Computed values

According to perturbation theory (r2SCAN), AgBaSeF [P4/nmm, No. 129] (temperature: 300, bands: hse06, carriers: electrons, doping: 19) has an electronic permittivity, as AMSET was given it of 5.1. According to DFT-r2SCAN, IrMgO₄ [P2/c, No. 13] has a density of 7.18 g/cm³, an energy above competing phases of 51 meV/atom and a cohesive energy of 4.82 eV/atom. According to r2SCAN+rVV10, Ta₂Cu₃Tl₃S₈ [C2, No. 5] has an energy of formation of -0.76 eV/atom. According to r2SCAN+rVV10, ordered Mg₀.₈Cd₀.₂Se [R3m, No. 160] has a lattice thermal conductivity in its best direction at 300 K by the Boltzmann equation in r2SCAN of 10.22 W/(m K). At the Boltzmann equation in r2SCAN, with Cu's mass set to 197 level, 2H-CuYO₂ [P6₃/mmc, No. 194] (temperature: 300, mass of: Cu, mass: 197.0) shows a mean lattice thermal conductivity at 300 K by the Boltzmann equation in r2SCAN, with one element's mass changed of 17.00 W/(m K), a lattice thermal conductivity in its best direction at 300 K by the Boltzmann equation in r2SCAN, with one element's mass changed of 21.62 W/(m K), a lattice thermal conductivity in its worst direction at 300 K by the Boltzmann equation in r2SCAN, with one element's mass changed of 14.69 W/(m K), a ratio of the best direction's lattice thermal conductivity to the worst's at 300 K by the Boltzmann equation in r2SCAN, with one element's mass changed of 1.47, a mean lattice thermal conductivity with one isotope of each element at 300 K by the Boltzmann equation in r2SCAN, with one element's mass changed of 17.74 W/(m K) and a mean width of the phonons, as a share of their frequency, at 300 K by the Boltzmann equation in r2SCAN, with one element's mass changed of 1.47 %. According to DFT-r2SCAN, Ni₄Zr₃Si₄ [Immm, No. 71] has a density of 6.62 g/cm³, an energy above competing phases of -19 meV/atom, a cohesive energy of 5.85 eV/atom and a states at Fermi level of 0.20 per eV per atom. According to DFT-r2SCAN, cubic perovskite barium stannate has a computed least direct gap of 2.05 eV. In the lab, BaSnO3 (Pm-3m) shows a smallest direct gap of 3.57 eV (cubic perovskite, single crystal, 300 K, STEM-EELS). At the an independent-particle absorption spectrum (r2SCAN, shifted to HSE06's gap) level, In₂Ca₃O₆ [Pbam, No. 55] shows a limiting solar efficiency of a film 50 nm thick of 0.181 % and a computed height of the onset of absorption above the band gap of 0.27 eV. According to DFT-r2SCAN, TiNi4Zn3 [Pmma] has a spin polarisation of the current, negative for the minority spin of 0.00 %, a lowest plasma frequency of any direction of 2.36 eV, a highest plasma frequency of any direction of 4.05 eV, a resistivity times mean free path of 16.5 10⁻¹⁶ Ω m², a resistivity times mean free path, along the best axis of 12.8 10⁻¹⁶ Ω m² and a resistivity times mean free path, along the worst axis of 31.9 10⁻¹⁶ Ω m². At the r2SCAN+rVV10 level, C14 Al₂Hf [P6₃/mmc, No. 194] shows an energy of formation of -0.51 eV/atom. At the r2SCAN+rVV10 level, TaSe [R3̄m, No. 166] shows a density of 10.27 g/cm³, an energy above competing phases of 62 meV/atom, a cohesive energy of 6.21 eV/atom and a states at Fermi level of 0.34 per eV per atom. According to DFT-r2SCAN, a Nb₂Ce₅O₁₂(101̄) slab [C2/m, No. 12] has a work function of 2.53 eV. According to DFT-HSE06, KCuS [Pnma] has a volume of 30.3 Å³/atom. According to DFT-r2SCAN, hexagonal vanadium diboride has a width of the hyperbolic range of photon energy of 0.00 eV, a chroma C* of 8, a lightness L* of 75, a redness a* of 8, a yellowness b* of 0.6 and a least plasma energy over polarisations of 5.80 eV. According to AMSET without the carriers' screening of phonons (r2SCAN's bands fitted to HSE06's, with spin-orbit coupling), MgSb2 [I4122] has a mobility of electrons at 600 K by AMSET of 111 cm²/(V s), a peak power factor with electrons at 600 K by AMSET of 47.2 μW/(cm K²), a Seebeck coefficient with 10¹⁹ electrons per cm³ at 600 K by AMSET of -384 μV/K, a peak figure of merit with electrons at 600 K for an assumed lattice of 1.45, a mobility of electrons at 600 K by AMSET along the second-best axis of 133 cm²/(V s) and a rate at which polar phonons scatter electrons in the pure crystal at 600 K of 47.2 per ps. According to Slack's formula on r2SCAN+rVV10's elastic constants, Tl₃AsS₃ [R3m, No. 160] has a lattice thermal conductivity at 300 K by Slack's formula of 0.526 W/(m K). According to perturbation theory (r2SCAN), chalcopyrite BeSiAs₂ has an electronic permittivity, as AMSET was given it of 9.6. At the DFT-r2SCAN level, Ag₈Pd₄Sr [I4/mmm, No. 139] shows a net moment of 0.00 μB/atom. According to r2SCAN+rVV10, AlSbCl₈ [Cmcm, No. 63] has a volume of 27.4 Å³/atom. According to DD-r2SCANH with spin-orbit coupling, TaCu₂RbTe₄ [Ama2, No. 40] has an excess of the least direct gap over the band gap by DD-r2SCANH of 0.07 eV. According to r2SCAN, from the Fermi surface, Ti3Pb [P63/mmc] has a mean plasma frequency of 2.21 eV. At the DFT-r2SCAN level, the (0001) surface of YMn6Sn4Ge2 [P6/mmm] shows a surface energy of 0.83 J/m2. At the Boltzmann equation in r2SCAN level, SnZnLi₂Se₄ [Pc, No. 7] shows a share of the lattice thermal conductivity that is tunnelling between modes at 300 K by the Boltzmann equation in r2SCAN of 1.93 %, a ratio of the best direction's lattice thermal conductivity to the worst's at 300 K by the Boltzmann equation in r2SCAN of 1.25, a lattice thermal conductivity in its worst direction at 300 K by the Boltzmann equation in r2SCAN of 4.46 W/(m K), a mean width of the phonons, as a share of their frequency, in r2SCAN at 300 K of 1.4 % and a mean lattice thermal conductivity at 300 K by the Boltzmann equation in r2SCAN of 4.97 W/(m K). According to DFT-HSE06, Ca₄As₂O₉ [P3̄c1, No. 165] has a lattice thermal conductivity in its best direction at 300 K by the Boltzmann equation in HSE06 of 2.69 W/(m K).